{"formula": "Cu2In5", "sg": "I4/mmm", "xc": "PBE+D3(BJ)", "remark": "doubtful: it includes the strain energy of another functional's geometry", "formation energy [eV per atom]": 0.11}
{"formula": "WMo3O12", "sg": "Pm", "case": "-0.5% (001) biaxial strain", "xc": "DFT (PBE)", "hole mass (harmonic mean over directions) [m_e]": 1.745}
{"formula": "GaAl2BN4", "sg": "Amm2", "xc": "PBE+D3(BJ)", "hole mass (harmonic mean over directions) [m_e]": 1.980}
{"formula": "IrNi3Si4", "sg": "Pmc2_1", "xc": "DFT (PBE)", "density [g/cm³]": 7.742, "mean distance to the nearest neighbour [Å]": 2.317, "lattice constant a [Å]": 3.385, "lattice constant b [Å]": 11.61, "lattice constant c [Å]": 5.249, "mean distance from the Ir site to its 10 nearest neighbours [Å]": 2.569}
{"formula": "KEuHfNbO6", "sg": "F-43m", "xc": "DFT (PBEsol)", "volume [Å³ per atom]": 13.2}
{"formula": "L12 Ni3Pt", "case": "+1.5% (001) biaxial strain", "xc": "PET-OMat-S (machine-learned potential)", "energy relative to the unstrained cell [meV/atom]": 4.079, "mean in-plane stress, positive in tension [GPa]": 3.479}
{"formula": "In2AlGaMg2O8", "sg": "Pm", "case": "+2% uniaxial strain along [001]", "xc": "SevenNet-l3i5 (machine-learned potential)", "volume [Å³ per atom]": 11.9}
{"formula": "rutile titania", "case": "+0.75% (001) biaxial strain", "xc": "DFT (PBE)", "computed band gap [eV]": 1.91, "experiment": "unstrained TiO2 (rutile, P42/mnm): band gap = 3.0 eV"}
{"formula": "CuBi", "sg": "P6_3/mmc", "case": "+2.4% [1-100] uniaxial strain", "xc": "DFT (PBEsol)", "remark": "without LO-TO splitting", "highest zone-center phonon [cm⁻¹]": 206}
{"formula": "GaAlN2", "sg": "P3m1", "case": "+1% [11-20] uniaxial strain", "xc": "DFT (PBEsol)", "energy relative to the unstrained cell [meV/atom]": 0.987, "uniaxial stress, positive in tension [GPa]": 2.980}
{"formula": "Ga4Br7", "sg": "R-3m", "xc": "DFT (PBEsol)", "volume [Å³ per atom]": 30.4}
{"formula": "LiC", "sg": "Immm", "xc": "DFT (PBE)", "volume [Å³ per atom]": 11.8, "experiment": "volume = 11.99 Å³/atom (diffraction)"}
{"formula": "NaLiCl2", "sg": "P4/mmm", "xc": "DFT-LDA", "lowest optical phonon at the zone centre (negative if imaginary) [cm⁻¹]": 83.32}
{"formula": "Au3CuNi2Sn2", "sg": "Amm2", "case": "-1.2% [100] uniaxial strain", "xc": "PET-OMat-S (machine-learned potential)", "energy relative to the unstrained cell [meV/atom]": 0.570, "uniaxial stress, positive in tension [GPa]": -0.878}
{"formula": "wüstite (ferrous oxide)", "case": "+1% (001) biaxial strain", "xc": "DFT-LDA", "magnetic moment [μB per atom]": 1.88}
{"formula": "NbSSe", "sg": "P-3m1", "xc": "DFT-LDA", "remark": "doubtful", "density of states within about 0.4 eV of the Fermi level [states/eV per atom]": 0.694}
{"formula": "hexagonal zinc(II) selenide", "case": "+2% (0001) biaxial strain", "xc": "DFT (PBE)", "lowest optical phonon at the zone centre (negative if imaginary) [cm⁻¹]": 53.15}
{"formula": "BeZn3Te4", "sg": "Cc", "xc": "DFT (PBE)", "volume [Å³ per atom]": 27.5}
{"formula": "WPtS4", "sg": "P-6m2", "xc": "GFN1-xTB (tight binding)", "density of states within about 0.2 eV of the Fermi level [states/eV per atom]": 0.650}
{"formula": "cubic PbHfO3", "sg": "Pm-3m", "xc": "SevenNet-l3i5 (machine-learned potential)", "volume [Å³ per atom]": 14.4, "experiment": "PbHfO3 (Pbam): volume = 13.97 Å³/atom (diffraction)"}
{"formula": "1T-niobium diselenide", "xc": "PBE+D3(BJ)", "bulk modulus [GPa]": 51, "experiment": "NbSe2 (P63/mmc): bulk modulus = 41 GPa"}
{"formula": "Sn4S7Se", "sg": "R3m", "case": "+2.4% (0001) biaxial strain", "xc": "DFT (PBEsol)", "strain normal to the (0001) plane [%]": -1.064}
{"formula": "niobium(V) oxide (Nb2O5)", "sg": "Cmmm", "case": "-2.4% [100] uniaxial strain", "xc": "DFT (PBE)", "volume [Å³ per atom]": 14.0, "experiment": "unstrained Nb2O5 (C2/c): volume = 11.91 Å³/atom (diffraction)"}
{"formula": "MgZn4CoO6", "sg": "P3m1", "xc": "MACE-MPA-0 (machine-learned potential)", "remark": "not the ground state", "volume [Å³ per atom]": 12.3}